cubic Co₂NbGa (Fm3̄m) | r2SCAN | atomic volume 13.0 Å^3/atom; vs experimental value: volume = 13.17 Å³/atom (diffraction)
monoclinic Y₂AlN₃ (C2/c) | r2SCAN | atomic volume 13.2 Å^3/atom
Rb5Ga12Ge14As8 (F-43m) | r²SCAN+rVV10 | atomic volume 24.3 Å^3/atom
L-SbOF | rev-vdW-DF2 | atomic volume 17.4 Å^3/atom; vs experimental value: volume = 16.62 Å³/atom (diffraction)
hexagonal Pt₄InSn₃ (P6₃/mmc) | r2SCAN | atomic volume 20.3 Å^3/atom
orthorhombic Bi₂TiWO₈ (P222₁) | r2SCAN | atomic volume 13.4 Å^3/atom
monoclinic Zr₅Ta₃N₁₁ (Cm) | r2SCAN | atomic volume 14.2 Å^3/atom
cubic Bi₁₃O₂₀ (P23) | r2SCAN | atomic volume 16.7 Å^3/atom; vs experimental value: Bi13O20 (I23): volume = 16.32 Å³/atom (diffraction)
orthorhombic Mg₃Hf₄Co₄Cu₃Sb₇ (Imm2) | r2SCAN | atomic volume 18.8 Å^3/atom
rhombohedral Ta₃InC₂S₂ (R3̄m) | r2SCAN | atomic volume 15.6 Å^3/atom
cubic Zr₄Ru₂N (Fd3̄m) | r2SCAN | atomic volume 16.9 Å^3/atom
Co2SeS3 (P21) | r2SCAN | atomic volume 14.8 Å^3/atom
tetragonal Li₄RhH₄F (I4/m) | r2SCAN | atomic volume 10.2 Å^3/atom
tetragonal SrLaPt₆P₂ (P4mm) | r2SCAN | atomic volume 18.3 Å^3/atom
La3CuSnSe3 (Cc) | r2SCAN | atomic volume 26.1 Å^3/atom
V2W (Fmmm) | r2SCAN | atomic volume 14.2 Å^3/atom
Ag3In4O8 (R-3m) | r2SCAN | atomic volume 13.6 Å^3/atom
rhombohedral KYS₂ (R3̄m) | r²SCAN+rVV10 | atomic volume 25.5 Å^3/atom; vs experimental value: volume = 25.54 Å³/atom (293 K, diffraction)
monoclinic SmBO₃ (C2/c) | r2SCAN | atomic volume 12.7 Å^3/atom; vs experimental value: SmBO3 (P1): volume = 11.80 Å³/atom (diffraction)
tetragonal RbAg₂Se₂ (I4/mmm) | r2SCAN | atomic volume 26.3 Å^3/atom
tetragonal La₂Pd₂O₅ (P4₂/m) | r2SCAN | atomic volume 14.1 Å^3/atom; vs experimental value: volume = 14.05 Å³/atom (diffraction)
trigonal Ca₂Mg₁₂Mn₄Rh₉Pd₈ (P3̄m1) | r2SCAN | atomic volume 16.2 Å^3/atom
CsZr12Si12Te7Se5I (Amm2) | r²SCAN+rVV10 | atomic volume 22.3 Å^3/atom
tetragonal Ru₃Al₂Te (P4/nmm) | r2SCAN | atomic volume 17.6 Å^3/atom
orthorhombic Co₃BeSi₂ (Cmmm) | r2SCAN | atomic volume 9.8 Å^3/atom
hexagonal KTi₂Mo₇S₁₈ (P6̄m2) | r2SCAN | atomic volume 24.6 Å^3/atom
orthorhombic K₃TiS₃ (Cmce) | r2SCAN | atomic volume 28.6 Å^3/atom
trigonal TaRu₈Rh₁₉ (P3m1) | r2SCAN | atomic volume 13.8 Å^3/atom
orthorhombic AcSnGe (Imma) | r2SCAN | atomic volume 29.7 Å^3/atom
orthorhombic MgZnVO₄ (Imma) | r2SCAN | atomic volume 10.4 Å^3/atom
monoclinic Zr₄Ti₂SnTcSe₁₆ (C2/m) | r²SCAN+rVV10 | atomic volume 24.5 Å^3/atom
tetragonal Tm₈Co₃Pt₂₁ (I4/mmm) | r2SCAN | atomic volume 16.5 Å^3/atom